DFT results

r2SCAN run on trigonal manganese iron hafnium nitride (MnFeHfN3) [P3m1, #156] finished: density = 7.63 g/cm³, energy above competing phases = 122 meV/atom, cohesive energy = 5.61 eV/atom
r2SCAN+rVV10 run on MgB4O7 [P6122] finished: density = 3.27 g/cm³, energy above competing phases = 12 meV/atom, cohesive energy = 6.63 eV/atom
r2SCAN run on rhombohedral BaLaNiRuO6 [R3, #146] finished: density = 7.07 g/cm³, energy above competing phases = 27 meV/atom, cohesive energy = 5.68 eV/atom
r2SCAN run on rhombohedral manganese iridium aluminum boride (MnIr4AlB2) [R-3m, #166] finished: energy of formation = -0.44 eV/atom
r2SCAN run on cubic intermetallic LuScVFe3 [P2_13, #198], (201) surface plane finished: surface energy = 2.02 J/m2
r2SCAN run on tetragonal lithium osmium oxide (LiOsO4) [I-4m2, #119] (remark: the magnetic order is undecided) finished: largest atomic moment = 0.29 μB, magnetisation = 0.00 T, lead of parallel spins over the best other order = -1 meV per magnetic atom
r2SCAN+U run on triclinic Ti3SiO6 [P-1, #2] finished: volume = 10.8 Å³/atom
r2SCAN+U run on triclinic manganese gold fluoride (MnAuF3) [P1, #1] finished: energy of formation = -2.18 eV/atom
r2SCAN run on orthorhombic intermetallic NbMnCo [Cmcm, #63] finished: volume = 13.7 Å³/atom
r2SCAN run on cubic manganese aluminum nitride (Mn3AlN) [Pm-3m, #221] finished: bulk modulus = 133 GPa
r2SCAN run on Ca2GaSnN3 [P-1] finished: energy of formation = -0.72 eV/atom
PET-MAD, harmonic, on a structure that the potential relaxed and DFT didn't run on Sn3Se7 [C2/m] finished: lowest optical phonon at Γ (negative if imaginary) by a learned potential = 24 cm⁻¹, highest phonon at Γ without the LO shift by a learned potential = 284 cm⁻¹, lowest phonon among the waves that double the cell (negative if imaginary) by a learned potential = -2 cm⁻¹, top of the phonon spectrum by a learned potential = 285 cm⁻¹
r2SCAN run on CaLa3Mg5 [P-6m2] (remark: the magnetic order is undecided) finished: largest atomic moment = 0.47 μB, magnetisation = 0.02 T, size of the spin polarisation at Fermi level = 3 %, lead of parallel spins over the best other order = 0.0 meV per magnetic atom
r2SCAN run on hexagonal LiBe3AlC2H2 [P6_3mc, #186] finished: net moment = 0.00 μB/atom
r2SCAN+U run on CoFeF6 [P6/m] finished: energy of formation = -2.36 eV/atom
r2SCAN+rVV10 run on tetragonal BaBiS2F [P4/nmm, #129] finished: energy of formation = -2.00 eV/atom
a learned potential, harmonic, on a structure that the potential relaxed and DFT didn't run on rhombohedral TeO2 [R3, #146] finished: lowest optical phonon at Γ (negative if imaginary) by a learned potential = -71 cm⁻¹, highest phonon at Γ without the LO shift by a learned potential = 787 cm⁻¹, lowest phonon among the waves that double the cell (negative if imaginary) by a learned potential = -74 cm⁻¹, most imaginary phonon (negative, or 0 if there is none) by a learned potential = -74 cm⁻¹, top of the phonon spectrum by a learned potential = 810 cm⁻¹; vs experimental value: TeO2 (P43212): highest zone-centre phonon = 786 cm⁻¹ (single crystal, 85 K, Raman scattering)
r2SCAN run on tetragonal intermetallic SrMgFe2 [I4/mmm, #139] finished: net moment = 1.45 μB/atom
r2SCAN+rVV10 run on trigonal PbSiH3 [P-3m1, #164] (remark: without spin-orbit coupling) finished: calculated band gap = 0.00 eV
r2SCAN run on ZnScNb2N5 [Cm] finished: energy of formation = -1.08 eV/atom
r2SCAN run on cubic GaGe14Sb [F-43m, #216] finished: energy of formation = 0.02 eV/atom
r2SCAN+U+rVV10 run on orthorhombic sodium manganese oxide (NaMn3O6) [Cmcm, #63] finished: energy of formation = -1.93 eV/atom
r2SCAN run on BaCrRuH6 [Cc] finished: energy above competing phases = 36 meV/atom
AFQMC on cohesion (against r2SCAN) run on rhombohedral gallium aluminum oxide (GaAlO3) [R3c, #161] finished: correction by AFQMC to the cohesive energy = 0.03 eV per atom